Simulation summary

hexagonal CsY$_{2}$Te$_{3}$ (#187) by r²SCAN+rVV10 => calculated band gap 0.0 eV
tetragonal Al$_{2}$SnS$_{4}$ (#96) by HSE06 => calculated band gap 2.7 eV
orthorhombic Sc$_{5}$As$_{2}$ (#63) by r²SCAN => calculated band gap 0.0 eV
ScNb3O6 (P6322) by r²SCAN => calculated band gap 1.4 eV
hexagonal Ni$_{6}$HgIn (#187) by r²SCAN+rVV10 => calculated band gap 0.0 eV
tetragonal Ba$_{7}$Bi$_{3}$O$_{2}$ (#139) by r²SCAN+rVV10 => calculated band gap 0.0 eV
monoclinic Ca$_{11}$ZrC$_{24}$ (#12) by DD-r²SCANH with spin-orbit coupling => calculated band gap 1.4 eV
rhombohedral Cu$_{3}$TaTeSe$_{3}$ (#160) by HSEsol => calculated band gap 2.2 eV
tetragonal ordered MgSe$_{0.5}$S$_{0.5}$ (#115) by DD-RSH-CAM with spin-orbit coupling => calculated band gap 4.7 eV
tetragonal Ag$_{16}$PbMg$_{7}$Ge$_{8}$Se$_{32}$ (#81) by HSEsol => calculated band gap 1.1 eV
orthorhombic Si$_{5}$C$_{5}$H$_{2}$ (#36) by HSE06 => calculated band gap 2.5 eV
cubic NaBiO$_{3}$ (#201) by HSE06 => calculated band gap 2.2 eV; vs experiment: NaBiO3 (R-3): optical gap = 2.6 eV (at an unstated temperature)
tetragonal ordered Ba$_{0.875}$Ca$_{0.125}$O$_{2}$ (#139) by HSE06 => calculated band gap 3.8 eV
monoclinic La$_{2}$ZnNiO$_{6}$ (#14) by HSEsol => calculated band gap 2.2 eV
Ge (P43212) by HSE06 => calculated band gap 0.9 eV
rhombohedral NaBe$_{2}$AlO$_{4}$ (#166) by HSE06 => calculated band gap 7.5 eV
Rb6Cu3MnTa2Se4S8 (Fddd) by HSE06 => calculated band gap 0.8 eV
TeO2 (P41212) by r²SCAN+rVV10 => calculated band gap 2.8 eV; vs experiment: TeO2 (amorphous): optical gap = 3.79 eV (UV optical absorption)
trigonal BiSe$_{2}$ (#164) by rev-vdW-DF2 => calculated band gap 0.0 eV
Cu16Cd8RuSi7Te8S24 (Cm) by r²SCANh => calculated band gap 1.2 eV
monoclinic LiCd$_{2}$InS$_{4}$ (#10) by HSE06+D3 => calculated band gap 2.4 eV
triclinic Sc$_{6}$HfNb$_{5}$O$_{24}$ (#2) by r²SCAN => calculated band gap 0.0 eV
Sc6TaTe7I7 (P3) by r²SCAN+D4 => calculated band gap 0.4 eV
Zr8Al (I4/mmm) by r²SCAN => calculated band gap 0.0 eV